[DFT (PBE)] Hf4NbC5 in R-3m, on the lattice of Ta4NbC5: density of states within about 0.2 eV of the Fermi level = 0.222 states/eV per atom
[MACE-MPA-0 (machine-learned potential)] tin diselenide, 2D form, -1.5% biaxial strain in its plane: energy relative to the unstrained cell = 4.545 meV/atom, mean in-plane stress, positive in tension = -1.162 N/m
[DFT (r2SCAN)] ordered Ti0.5Zr0.5Si2 in Amm2, orthorhombic, on the lattice of TiVSi4: density of states within about 0.2 eV of the Fermi level = 0.189 states/eV per atom
[DFT (PBEsol)] ordered PdNiGe0.5Si1.5 in Pm, monoclinic, +1% biaxial strain in the (001) plane: density of states within about 0.2 eV of the Fermi level = 0.288 states/eV per atom, energy relative to the unstrained cell = 1.646 meV/atom, mean in-plane stress, positive in tension = 2.066 GPa
[DFT (LDA)] NbAs in I41md: bulk modulus = 185 GPa [expt.: bulk modulus = 179.6 GPa (tetragonal, powder, 300 K, high-pressure XRD)]
[PBE+D3(BJ)] ordered Ga0.5In0.5As in F-43m, cubic: theoretical band gap = 0.0 eV [expt.: Ga0.5In0.5As (alloy, F-43m): band gap = 0.81 eV]
[DFT (PBEsol)] ordered Ba0.5Sr0.5Hf0.5Ti0.5O3 in Pmm2, orthorhombic: shear modulus (Hill average) = 91.06 GPa, Young's modulus (Hill average) = 227.8 GPa
[DFT (PBEsol)] Sr2FeO3F in P4/nmm, tetragonal, spins ferromagnetic: largest spin moment on one atom = 3.409 μB
[rev-vdW-DF2] nickel(II) bromide in P42/mnm, tetragonal (remark: doubtful; without LO-TO splitting): highest zone-center phonon frequency = 227 cm⁻¹
[PBE+U] Cd3Mn3B4O12 in R3, rhombohedral: volume = 13 Å³ per atom
[DFT (PBEsol)] Ba2LaAg3O6 in P4/mmm, +1.5% biaxial strain in the (110) plane: strain normal to the (110) plane = -1.223 %
[rev-vdW-DF2] MnSnN2 in P3m1, trigonal, +1.5% biaxial strain in the (0001) plane, other dimensions held: density of states within about 0.2 eV of the Fermi level = 0.434 states/eV per atom, spin polarisation near the Fermi level = -2.56 %, largest spin moment on one atom = 2.374 μB, energy relative to the unstrained cell = 4.900 meV/atom, mean in-plane stress, positive in tension = 3.627 GPa